Calculated properties

zincblende aluminum arsenide (space group F4̄3m), uniaxial strain ∥ [001]: +3% by GFN1-xTB (tight binding) (remark: without LO-TO splitting) => maximum zone-center phonon frequency (no LO-TO splitting) 334 cm⁻¹; vs measured: unstrained AlAs (zinc blende, F-43m): highest zone-centre phonon = 363 cm⁻¹ (Raman)
In₂AlN₃ (space group P3̄m1), +3% [0001]/[112̄0] shear strain by DFT-PBEsol (remark: without LO-TO splitting) => maximum zone-center phonon frequency (no LO-TO splitting) 607 cm⁻¹
hcp titanium, -3.6% biaxial (0001) strain at constant perpendicular cell length by DFT-PBEsol (remark: without LO-TO splitting) => maximum zone-center phonon frequency (no LO-TO splitting) 234 cm⁻¹
Ti₂InGe (space group P6₃/mmc) by DFT-PBEsol (remark: without LO-TO splitting) => maximum zone-center phonon frequency (no LO-TO splitting) 311 cm⁻¹
tetragonal thallium indium diselenide (space group I4/mcm) by DFT-PBEsol (remark: without LO-TO splitting) => maximum zone-center phonon frequency (no LO-TO splitting) 227 cm⁻¹
Mo₂AsP (space group P6̄m2) by PET-MAD-S 1.6 (machine-learned potential) (remark: without LO-TO splitting) => maximum zone-center phonon frequency (no LO-TO splitting) 407 cm⁻¹
hexagonal close-packed lutetium, under uniaxial strain of +2% in the [0001] direction, other dimensions fixed by DFT-PBEsol (remark: without LO-TO splitting) => maximum zone-center phonon frequency (no LO-TO splitting) 117 cm⁻¹
L12 NbIr₃ by DFT-PBEsol (remark: without LO-TO splitting) => maximum zone-center phonon frequency (no LO-TO splitting) 173 cm⁻¹
B1 zinc oxide by DFT-PBEsol (remark: without LO-TO splitting) => maximum zone-center phonon frequency (no LO-TO splitting) 236 cm⁻¹; vs measured: ZnO (P63mc): highest zone-centre phonon = 552 cm⁻¹ (the silent B1 mode, at 10 K, by inelastic neutron scattering, on a single crystal)
MgAlSi (space group P4/nmm) by PBE+D3(BJ) (remark: without LO-TO splitting) => maximum zone-center phonon frequency (no LO-TO splitting) 379 cm⁻¹
silicon carbide (SiC) (space group P3m1) by DFT-PBEsol (remark: without LO-TO splitting) => maximum zone-center phonon frequency (no LO-TO splitting) 915 cm⁻¹; vs measured: SiC (3-layer polytype, F-43m): highest zone-centre phonon = 795 cm⁻¹ (Raman)
ScInN₂ (space group P4̄m2), uniaxial strain ∥ [001]: -1.2% by DFT-PBEsol (remark: without LO-TO splitting) => maximum zone-center phonon frequency (no LO-TO splitting) 586 cm⁻¹
GaAl3N4 (space group P-4m2), +2% uniaxial strain along [001] by DFT-PBEsol (remark: without LO-TO splitting) => maximum zone-center phonon frequency (no LO-TO splitting) 818 cm⁻¹
TiNb₂Ru₃ (space group P4/mmm) by MACE-MPA-0 (machine-learned potential) (remark: without LO-TO splitting) => maximum zone-center phonon frequency (no LO-TO splitting) 262 cm⁻¹
SnSi₅ (space group I4̄m2) by DFT (LDA) (remark: without LO-TO splitting) => maximum zone-center phonon frequency (no LO-TO splitting) 479 cm⁻¹
HfZr₂NbN₄ (space group I4̄m2) by SevenNet-l3i5 (machine-learned potential) (remark: without LO-TO splitting) => maximum zone-center phonon frequency (no LO-TO splitting) 513 cm⁻¹